Task: estimate the vdW-DF-cx result for 3R-NbSe$_2$.
Answer: density 6.51 g/cm^3, formation energy with respect to competing phases 7 meV/atom and Fermi-level density of states 0.93 per eV per atom
In experiments on NbSe2 (P63/mmc), the density is 6.3 g/cm³.

Q: What does r2SCAN meta-GGA give for the (111) surface of NdWN3 (Pca21) (remark: may be polar)?
A: The surface energy per unit area is 1.57 J/m^2.

Task: estimate the r2SCAN meta-GGA result for Ba3TiS5 (I4/mcm).
Answer: net magnetization 0.00 μ_B/atom

Q: What does r²SCANh give for triclinic La$_8$Ta$_6$SiTeO$_{32}$ (P1)?
A: The theoretical energy band gap is 4.69 eV.

Task: estimate the r2SCAN meta-GGA result for a neutral O vacancy in 2H-CuAlO2 (P63/mmc) (O-rich).
Answer: ΔE$_f$ 6.14 eV

Task: estimate the r²SCAN+U result for monoclinic ScTi$_2$O$_5$ (Cc).
Answer: mean atomic volume 11.3 Å³/atom

Task: estimate the r2SCAN meta-GGA result for orthorhombic Sm$_4$Re$_3$Al$_5$ (Amm2).
Answer: mean atomic volume 20.0 Å³/atom

Q: What does r²SCAN+U give for the (310) surface of BaTi6O12 (I4/m)?
A: The surface energy per unit area is 0.88 J/m^2.

Q: What does HSE06 hybrid DFT give for cubic Li$_3$N (Pm-3m)?
A: The theoretical lowest direct bandgap is 2.63 eV, the density is 1.02 g/cm^3 and the formation energy with respect to competing phases is 7 meV/atom.
In the lab, Li3N (P6/mmm) shows a density of 1.28 g/cm³.

Q: What does r²SCAN+rVV10 give for the (001) surface of SiTe4O4F20 (I-4)?
A: The surface energy per unit area is 0.08 J/m^2.

Task: estimate the r2SCAN meta-GGA result for tetragonal YPaAs$_2$ (I4$_1$/amd) (remark: the magnetic order is undecided).
Answer: maximum atomic magnetic moment μ$_{max}$ 0.69 Bohr magnetons, spontaneous magnetization 0.11 T, abs(P(E$_F$)) 47 % and magnetic energy difference ΔE = E$_{other}$ − E$_{FM}$ (lowest-energy other order) 0.0 meV per magnetic atom

Task: estimate the r²SCAN+rVV10 result for monoclinic Cu$_3$Hg$_2$Be$_2$Ga$_3$Te$_{10}$ (C2).
Answer: E$_{form}$ -0.30 eV atom⁻¹

Q: What does r²SCAN+rVV10 give for triclinic Hg$_5$(SO$_4$)S$_4$ (P1)?
A: The E$_{form}$ is -0.66 eV atom⁻¹.

Q: What does r2SCAN meta-GGA give for orthorhombic LiHg$_2$GaS$_4$ (Pmn2$_1$)?
A: The bulk elastic modulus is 49 GPa.

Task: estimate the r2SCAN meta-GGA result for monoclinic CuAl$_2$SnSiAs$_5$ (Cm).
Answer: mean atomic volume 22.9 Å³/atom

Q: What does HSE06, as a correction to r²SCAN+rVV10 give for the (101) surface of Ag2InGaTe4 (I-4)?
A: The HSE06 depth of the valence band maximum below the vacuum level is 5.37 eV and the E$_{vac}$ − E$_{CBM}$ (HSE06, most stable face) is 4.10 eV.

Q: What does r2SCAN meta-GGA give for orthorhombic Ca$_4$Ga (Pbcm) (remark: the magnetic order is undecided)?
A: The net magnetization is 0.16 μ_B/atom.

Task: estimate the RPBE result for rhombohedral W$_3$Mo$_3$Te$_8$ (10-11) (R3) (slab: large).
Answer: RPBE-calculated hydrogen adsorption energy ΔE_H* 0.14 eV, RPBE-calculated chlorine adsorption energy ΔE_Cl* -0.58 eV and difference in energy of adsorption (H minus Cl) at the GGA-RPBE level 0.72 eV

Task: estimate the r2SCAN meta-GGA result for monoclinic Fe$_3$Ga$_2$ (C2/m).
Answer: magnetic energy difference ΔE = E$_{other}$ − E$_{FM}$ (lowest-energy other order) 70 meV per magnetic atom

Q: What does r²SCAN+rVV10 give for the (001) surface of La3CS2 (I4/mmm)?
A: The work function φ is 2.94 eV.

Task: estimate the r²SCAN+rVV10 result for orthorhombic MoTe$_2$ (Pmn2$_1$).
Answer: mean atomic volume 26.0 Å³/atom
Experiment gives MoTe2 (P63/mmc) a volume of 24.96 Å³/atom (diffraction).

Q: What does HSE06 hybrid DFT give for Cs12Ag5BiCuTa5Te24 (F222)?
A: The theoretical energy band gap is 0.90 eV.

Task: estimate the r2SCAN meta-GGA result for L12 TaIr3 (Pm-3m).
Answer: mean atomic volume 14.8 Å³/atom
In experiments on TaIr3 (Pm-3m), the volume is 14.67 Å³/atom (diffraction).

Q: What does HSE06 hybrid DFT give for trigonal K$_2$Ba$_3$F$_8$ (P-3m1)?
A: The theoretical lowest direct bandgap is 7.68 eV.

Q: What does r2SCAN meta-GGA give for monoclinic CuGa$_{15}$As$_{15}$I (010) (Cm)?
A: The surface energy per unit area is 0.59 J/m^2.

Q: What does HSE06 hybrid DFT give for Sn3Nb4O16 (C2/m)?
A: The E$_{form}$ is -2.27 eV atom⁻¹.

Q: What does r2SCAN meta-GGA give for Zr5Pt2In4 (Pnnm)?
A: The mean atomic volume is 21.0 Å³/atom.

Q: What does r2SCAN meta-GGA give for tetragonal LaRu$_2$ZnP (P4/nmm)?
A: The net magnetization is 0.00 μ_B/atom.

Task: estimate the r2SCAN meta-GGA result for NiTi7O16 (P21/m).
Answer: theoretical energy band gap 1.33 eV

Q: What does HSE06 hybrid DFT give for rhombohedral BiMg$_2$ScO$_6$ (R3)?
A: The theoretical lowest direct bandgap is 3.63 eV.

Task: estimate the rev-vdW-DF2 result for r-BS (R-3m).
Answer: E$_{form}$ -0.46 eV atom⁻¹

Task: estimate the r2SCAN meta-GGA result for monoclinic CaIrO$_3$ (C2/m).
Answer: weighted surface energy of the Wulff shape 1.15 J/m^2, fractional area of the dominant set of symmetry-equivalent faces on the Wulff polyhedron 31 %, equilibrium crystal shape (ECS) flatness 1.31, degree of elongation of the equilibrium particle shape 1.05, particle sphericity from the Wulff construction 0.88 and E$_{form}$ (5 nm NP) -1.695 eV atom⁻¹